First-principles data

| formula | symmetry | system | measured | functional | cell volume per atom [Å3/atom] |
|---|---|---|---|---|---|
| GaAlSc6Si4 | C2/m | - | - | r2SCAN | 18.7 |
| ScLuCS | R3m | - | - | HSE12s | 16.4 |
| ZnIr2Ba2 | R-3m | - | - | HSEsol | 32.9 |
| ordered Hg0.25Cd0.75Te | Amm2 | - | - | LDA+SOC | 33.0 |
| ordered Sn0.4Si0.6 | Imm2 | - | - | r2SCAN | 25.6 |
| In2AlN3 | I-4m2 | -0.75% biaxial strain in the (001) plane | - | PBEsol | 13.5 |
| Zn4SSe2Te | I-42m | uniaxial strain ε = -1% along [001] | - | PET-OMAD-S (machine-learned potential) | 22.7 |
| Zr2Hf2O | P4/mmm | - | - | PBEsol | 17.9 |
| Pb5Sn2Si | P3m1 | - | - | HSE06 | 36.8 |
| V2ZnN4 | Fd-3m | - | - | MACE-MPA-0 (machine-learned potential) | 10.2 |
| 10H-zinc sulphide | P63mc | biaxially strained by -0.8% in the (0001) plane | unstrained ZnS (10-layer polytype, P63mc): volume = 19.76 Å³/atom (diffraction) | LDA | 18.5 |
| CuAlSe2 (copper aluminium diselenide) | P42/m | - | CuAlSe2 (I-42d): volume = 21.54 Å³/atom (diffraction) | r2SCAN+D4 | 25.2 |
| InB3As2SbP | Pm | - | - | r2SCAN | 18.9 |
| ZrMgLi2Se4 | P2/m | - | - | PET-OMAD-S+D3(BJ) (machine-learned potential) | 18.9 |
| GaAlBaTe4 | P-42m | - | - | PBEsol | 33.8 |
| Cd3Mg2S4Se | R3m | biaxially strained by +1.5% in the (10-10) plane | - | r2SCAN | 25.3 |